LDA predicts that Pb₃Si in P4̄m2, No. 115 has a lowest ω_opt(Γ) (< 0 if imaginary) of 23.15 cm⁻¹. r2SCAN gives HfSiO₄ in I4₁md, No. 109 a unit cell dimension a of 6.382 Å, a c of 5.961 Å, a mass per unit volume of 7.403 g/cm^3, a nearest-neighbor distance averaged over all atoms of 1.804 Å, a minimum first-shell distance around Si of 1.728 Å and a longest Si–neighbour distance in the first coordination sphere of 1.976 Å. In experiments on HfSiO4 (zircon type (hafnon), I41/amd), the density is 6.97 g/cm³ (synthetic). PBEsol predicts that GeSiC₂ in P3m1, No. 156 has a ΔEf of 0.08 eV per atom. PBEsol+D3(BJ) gives SnS₂ in P4₂/mnm, No. 136 (remark: doubtful: it includes the strain energy of another functional's geometry) an energy relative to the I4/m phase of 56.23 meV per atom. r2SCAN predicts that AlB₂ in P6/mmm, No. 191 (-3% biaxial strain in the (0001) plane) has a theoretical bandgap of 0.00 eV. r2SCAN predicts that Li₂MgPb in Fm3̄m, No. 225 has a V/N of 19.4 Å^3/atom. When it is measured, the volume is 19.49 Å³/atom (diffraction). PBE gives a two-dimensional (2D) nanosheet of CrSBr (+2.4% uniaxial strain in its plane, at right angles to a shortest lattice vector) a magnetic moment per atom of 1.00 Bohr magnetons per atom. PBE predicts that CdZn₃Se₃Te in Pmm2, No. 25 (+1.8% shear strain between [010] and [100]) has a nearest-neighbor distance averaged over all atoms of 2.548 Å, a minimum first-shell distance around Se of 2.507 Å and a longest Se–neighbour distance in the first coordination sphere of 2.672 Å. PBE+D3(BJ) predicts that InTaAs₂I₂ in Pm, No. 6 (at 1 GPa) has a V/N of 26.4 Å^3/atom. SCAN gives SiO₂ in I4₁/amd, No. 141 (remark: doubtful) a mh* (harmonic average over directions) of 2.429 m0. PBEsol gives FeCoNi₂ in R3m, No. 160 (at 3 GPa) a volume change of -1.346 %. PBEsol predicts that thortveitite (Sc₂Si₂O₇) (+1% biaxial strain in the (001) plane) has a V/N of 11.6 Å^3/atom. Measurements on unstrained Sc2Si2O7 (C2/m) find a volume of 11.47 Å³/atom (diffraction). PBE0 gives CsPbCl₃ in Pnma, No. 62 a theoretical direct gap Eg,dir of 5.194 eV. PBE gives Tb₂Ni₁₂P₇ in P6̄, No. 174 a ΔEf of -0.78 eV per atom. PBE gives Zr₂HF in P4̄m2, No. 115 a V/N of 14.6 Å^3/atom. PBE predicts that gray antimony (Sb) (-1% biaxial strain in the (0001) plane) (remark: doubtful) has an electronic density of states near the Fermi level (within about 0.2 eV) of 0.111 states/eV per atom.